Computed values

When Tb4Sb3 (I-43d) is calculated with r2SCAN+rVV10 (remark: metallic, and in good metals electrons carry most of the heat), the B/G is 2.08, the speed of longitudinal sound waves is 3.75 km/s, the transverse sound velocity is 2.03 km/s, the average sound speed v_avg is 2.27 km/s, the Debye characteristic temperature is 224 K and the theoretical minimum κL is 0.48 W/(m·K).
We ran r2SCAN+rVV10 on orthorhombic BaCaCdSb2 (Cmc21) and found that its electron DOS mass mde is 0.46 mₑ, its CB effective density of states at 300 K is 7.9e+18 cm^-3, its energy difference between the first and second conduction bands is 0.98 eV, its mh is 0.32 mₑ, its hole DOS effective mass is 0.39 mₑ and its effective density of states in the valence band at 300 K is 6.1e+18 cm^-3.
When cubic Ba2LuNpO6 (Fm-3m) is calculated with r2SCAN+U, the atomic volume is 16.2 Å³ per atom.
When monoclinic BaHf2F10 (C2/c) is calculated with DFT-r2SCAN, the Ba 5p electron count per atom (filled states) is 6.0, the Ba 5p-band center vs. VBM (occupied states) is -8.15 eV, the Hf 5d electron count per atom (filled states) is 1.4, the Hf 5d-band center vs. VBM (occupied states) is -2.73 eV, the F 2p electron count per atom (filled states) is 5.6 and the F 2p-band center vs. VBM (occupied states) is -1.56 eV.
When triclinic C18H46Cl2N2O2Si2 (P-1) is calculated with r2SCAN+SOC, the valence-band spin splitting is 0.00 meV, the valence-band spin-splitting constant is 0.00 eV Å, the conduction-electron spin splitting is 0.00 meV and the CB spin-splitting coefficient α is 0.00 eV Å.
When colemanite (CaB3O4(OH)3·H2O) is calculated with DFT-r2SCAN, the energy separation between the two highest valence bands is 0.00 eV.
When monoclinic C2H5N4Cl (P21) is calculated with r2SCAN+rVV10, the electron band mass is 4.30 mₑ.
We ran DFT-r2SCAN on MgZrPt4Zn2 (P4/mmm) and found that its optical reflectivity R at 450 nm is 49 %, its optical reflectivity R at 550 nm is 50 %, its optical reflectivity R at 633 nm is 54 % and its optical reflectivity R at 650 nm is 55 %.
We ran DFT-HSE06 on tetragonal K3Cd2Cl2F5 (I4/mmm) and found that its calculated direct band gap is 5.42 eV and its calculated SOC-corrected band gap is 5.28 eV.
When orthorhombic MoCrIr2 (Pmm2) is calculated with DFT-r2SCAN (remark: metallic, and in good metals electrons carry most of the heat), the B/G is 1.78, the speed of longitudinal sound waves is 5.62 km/s, the transverse sound velocity is 3.19 km/s, the average sound speed v_avg is 3.54 km/s, the Debye characteristic temperature is 436 K and the theoretical minimum κL is 1.1 W/(m·K).
When BaAg2GaSe4 (I222) is calculated with r2SCAN+rVV10, the real part of the dielectric function at 633 nm is 5.3 and the ε2 at 633 nm is 2.1.
We ran r2SCAN+rVV10 on monoclinic Cs2Li3I5 (C2/m) and found that its stiffness coefficient c44 is 6.6 GPa, its stiffness coefficient c55 is 7.7 GPa, its stiffness coefficient c66 is 10.7 GPa, its stiffness coefficient c15 is -0.3 GPa, its stiffness coefficient c25 is -0.5 GPa and its stiffness coefficient c35 is 1.7 GPa.
When monoclinic V2Ni3Pd2 (C2/m) is calculated with DFT-r2SCAN, the electric field gradient Vzz at V is 1.17 ×10²¹ V/m², the EFG asymmetry (V) is 0.51, the V quadrupolar coupling constant CQ (absolute value) is 1.48 MHz, the frequency of the uppermost V NQR line is 0.308 MHz, the electric field gradient Vzz at Pd is -2.33 ×10²¹ V/m² and the EFG asymmetry (Pd) is 0.93.
When Ta4AlC2S (P-6m2) is calculated with DFT-r2SCAN, the real part of the dielectric function at 633 nm is -2.9 and the ε2 at 633 nm is 20.
We ran r2SCAN+U on Ba2Ag2CuMgF14 (P-1) and found that its mean Bader charge on silver atoms is 1.56 e, its mean Bader charge on barium atoms is 1.76 e, its mean Bader charge on copper atoms is 1.46 e, its mean Bader charge on magnesium atoms is 1.81 e and its mean Bader charge on fluorine atoms is -0.71 e.
When orthorhombic Ca3Mg5 (Cmmm) is calculated with DFT-r2SCAN, the atomic volume is 29.1 Å³ per atom.
When Sc6Pt2Ga (Immm) is calculated with DFT-r2SCAN, the 3d-projected local density of states at the Fermi level per eV per scandium atom is 0.89, the 5d-projected local density of states at the Fermi level per eV per platinum atom is 0.10, the 4s-projected local density of states at the Fermi level per eV per gallium atom is 0.008 and the 4p-projected local density of states at the Fermi level per eV per gallium atom is 0.16.
We ran DFT-r2SCAN on monoclinic V5Ga5Al2 (C2/m) and found that its V 3d electron count per atom (filled states) is 4.0, its occupied V 3d band center relative to the Fermi level is -1.72 eV, its Ga 4s electron count per atom (filled states) is 1.1, its occupied Ga 4s band center relative to the Fermi level is -7.04 eV, its Ga 4p electron count per atom (filled states) is 2.3 and its occupied Ga 4p band center relative to the Fermi level is -4.03 eV.
We ran DFT-r2SCAN on hexagonal Hf3Zr3CrBi2 (P-62m) and found that its Bi 6s electron count per atom (filled states) is 1.6, its occupied Bi 6s band center relative to the Fermi level is -11.90 eV, its Bi 6p electron count per atom (filled states) is 3.6 and its occupied Bi 6p band center relative to the Fermi level is -3.62 eV.
We ran DFT-r2SCAN on monoclinic Na2ReF7 (C2/c) and found that its electric field gradient Vzz at Na is 0.66 ×10²¹ V/m², its EFG asymmetry (Na) is 0.19, its Na quadrupolar coupling constant CQ (absolute value) is 1.65 MHz, its frequency of the uppermost Na NQR line is 0.832 MHz, its electric field gradient Vzz at Re is -18.2 ×10²¹ V/m² and its EFG asymmetry (Re) is 0.53.
We ran r2SCAN+rVV10 on monoclinic Sr6BiP2I3 (C2/m) and found that its mean Bader charge on strontium atoms is 1.44 e, its mean Bader charge on bismuth atoms is -1.93 e, its mean Bader charge on phosphorus atoms is -2.06 e and its mean Bader charge on iodine atoms is -0.87 e.
When ScAuGa (P-62m) is calculated with DFT-r2SCAN, the average interband ε₂ between 800 and 2500 nm is 24.
When orthorhombic In2S3 (Fddd) is calculated with DFT-HSE06, the calculated Eg is 1.84 eV. In experiments on In2S3 (beta, tetragonal, I41/amd), the band gap is 2.0 eV (single crystal, optical absorption).
We ran DFT-r2SCAN on orthorhombic La2Ga4O9 (Pbam) and found that its La 5d electron count per atom (filled states) is 1.1, its La 5d-band center vs. VBM (occupied states) is -2.49 eV, its La 4f electron count per atom (filled states) is 0.2, its La 4f-band center vs. VBM (occupied states) is -1.58 eV, its Ga 4s electron count per atom (filled states) is 0.5 and its Ga 4s-band center vs. VBM (occupied states) is -5.43 eV.